r²SCAN run on hexagonal close-packed Zn finished: volume = 14.2 Å³ per atom [experimental value: volume = 15.21 Å³/atom (diffraction)]
GGA-PBE run on InAl2PAs2 (space group #44), biaxially strained by -1.2% in the (010) plane finished: calculated band gap = 1.34 eV